{"compound": "rhombohedral ordered AlP₀.₅As₀.₅", "space_group": "R3m", "system": "(11-20)-oriented surface, thickness t = 5.9 Å", "method": "SevenNet-0 (machine-learned potential)", "γ_surf [J/m2]": 0.7}
{"compound": "orthorhombic ordered WS₁.₅Se₀.₅", "space_group": "Pmn2₁", "system": "ultrathin sheet, 1 monolayer", "method": "HSE06", "theoretical bandgap [eV]": 2.4}
{"compound": "CoC2N2S2", "space_group": "C2/m", "method": "HSE06", "theoretical widest gap in the density of states around EF [eV]": 1.751, "theoretical electronic gap between occupied and empty levels [eV]": 1.751, "maximum atom-resolved spin moment [Bohr magnetons]": 0.909, "experiment": "band gap 3.2 eV (powder, diffuse reflectance), ordered moment 3.02 μB (for Co, 1.5 K, neutron powder diffraction)"}
{"compound": "monoclinic BiSb₃Te₆", "space_group": "Cm", "system": "ultrathin sheet, 1 monolayer", "method": "HSE06", "theoretical smallest direct gap [eV]": 1.256, "experiment": "bulk BiSb3Te6 (alloy, R-3m): band gap 0.17 eV (FTIR absorption edge)"}
{"compound": "cubic TiAgTlCsF₆", "space_group": "F-43m", "method": "PBE", "remark": "doubtful", "density of electronic states g(E) within roughly 0.4 eV on either side of the Fermi level [states/eV per atom]": 0.454, "spin polarization near EF [%]": 77.28, "maximum atom-resolved spin moment [Bohr magnetons]": 0.725}
{"compound": "cubic zirconium nitride", "system": "(001)-oriented surface, thickness t = 9.2 Å", "method": "LDA", "density of electronic states g(E) within roughly 0.2 eV on either side of the Fermi level [states/eV per atom]": 0.422}
{"compound": "tetragonal ordered NaMnAs₀.₅Sb₀.₅", "space_group": "P4mm", "system": "Cu_Mn center, 25% Cu substitution", "method": "PBEsol", "remark": "not the ground state", "density of electronic states g(E) within roughly 0.4 eV on either side of the Fermi level [states/eV per atom]": 0.595, "spin polarization near EF [%]": -12.38, "total spin magnetic moment of the cell [Bohr magnetons]": 11.33, "maximum atom-resolved spin moment [Bohr magnetons]": 3.506}
{"compound": "zinc-blende gallium phosphide", "space_group": "F-43m", "system": "(110)-oriented surface, thickness t = 21.1 Å", "method": "PBEsol", "ionization energy [eV]": 5.3, "experiment": "ionisation energy 6.01 eV ((110) face)"}
{"compound": "γ-Ge3N4", "space_group": "Fd-3m", "system": "Se substituting for N, 1 in 16", "method": "PBE+D3(BJ)", "theoretical electronic gap between occupied and empty levels [eV]": 0.000}
{"compound": "B6As", "space_group": "R-3m", "system": "Te substituting for As, 1 in 4", "method": "PBE", "remark": "doubtful: it includes the strain energy of another functional's geometry", "energy of substitution [eV]": 3.0}
{"compound": "monoclinic ordered SnS₀.₅SeTe₀.₅", "space_group": "Pm", "system": "ultrathin sheet, 2 monolayers", "method": "r²SCAN+D3(BJ)", "average nearest-neighbor distance ⟨dNN⟩ [Å]": 2.683, "geometric thickness (center to center of the outermost atoms) [Å]": 9.794, "mean spacing of neighbouring layers [Å]": 6.393}
{"compound": "trigonal NbSiC₂", "space_group": "P3m1", "system": "N_C center (next to 4 Si), 1 out of 16", "method": "PBE", "cell parameter a [Å]": 3.200, "cell parameter along the c axis [Å]": 11.06, "mean dopant–neighbour distance over the 4 closest atoms [Å]": 1.973, "relative change in mean atomic volume [%]": -0.699}
{"compound": "CuPt-ordered InSb₀.₅As₀.₅", "system": "(11-20)-oriented surface, thickness t = 8.9 Å", "method": "PBEsol", "theoretical smallest direct gap [eV]": 0.725, "experiment": "InSb0.5As0.5 (alloy, zinc blende, F-43m): band gap 0.11 eV (film, 5 K, magneto-infrared transmission)"}
{"compound": "cubic InAg₄Y", "space_group": "F-43m", "system": "neutral Ag_Y center, 24-atom supercell, referenced to the pure elements", "method": "MACE-MPA-0 (machine-learned potential)", "ΔEf [eV]": 1.9}
{"compound": "bcc chromium", "system": "(001)-oriented surface, thickness t = 9.9 Å", "method": "PBEsol", "remark": "doubtful", "average nearest-neighbor distance ⟨dNN⟩ [Å]": 2.383, "film thickness measured between the outermost atomic centers [Å]": 8.175, "min. internuclear distance [Å]": 2.348}
{"compound": "monoclinic AlGaO3", "space_group": "C2/m", "method": "r2SCAN", "remark": "doubtful: it includes the strain energy of another functional's geometry", "ΔHf [eV atom⁻¹]": -2.6}
{"compound": "hexagonal Ba₂Ag₂PBi", "space_group": "P-6m2", "system": "(11-20)-oriented surface, thickness t = 7.1 Å", "method": "PBEsol", "remark": "doubtful", "density of electronic states g(E) within roughly 0.2 eV on either side of the Fermi level [states/eV per atom]": 0.171}
{"compound": "cubic Ag₇Li", "space_group": "Fm-3m", "system": "Mg_Ag center (next to 12 Ag), 1 out of 28", "method": "PBEsol", "density of electronic states g(E) within roughly 0.4 eV on either side of the Fermi level [states/eV per atom]": 0.280}
{"compound": "trigonal NiSi₂ (nickel disilicide)", "space_group": "P-3m1", "method": "MACE-MPA-0 (machine-learned potential)", "ΔHf [eV atom⁻¹]": -0.1, "experiment": "NiSi2 (Fm-3m): formation enthalpy -94.2 kJ/mol, or -0.325 eV/atom (298 K)"}
{"compound": "monoclinic SnTiSi₂O₈", "space_group": "Pm", "method": "PBE", "mean atomic volume [Å3/atom]": 10}
{"compound": "tetragonal ordered Zr₀.₅Ti₀.₅Cu", "space_group": "P4/mmm", "method": "EAM (force field)", "remark": "without LO-TO splitting", "highest-frequency Γ mode without LO–TO splitting [cm⁻¹]": 251}
{"compound": "monoclinic ordered Sc₀.₅In₀.₅N", "space_group": "C2/m", "system": "(100)-oriented surface, thickness t = 14.5 Å", "method": "PBEsol", "E_vac − EF [eV]": 4.0}
{"compound": "titanium dioxide-II", "system": "neutral Heᵢ center, 24-atom simulation cell, O-rich chemical potentials", "method": "LDA", "remark": "doubtful: it includes the strain energy of another functional's geometry", "ΔEf [eV]": 1.4}
{"compound": "ReFe3", "space_group": "P63/mmc", "system": "(0001) surface, 10.0 Å film", "method": "PET-OMat-S (machine-learned potential)", "γ_surf [J/m2]": 2.7}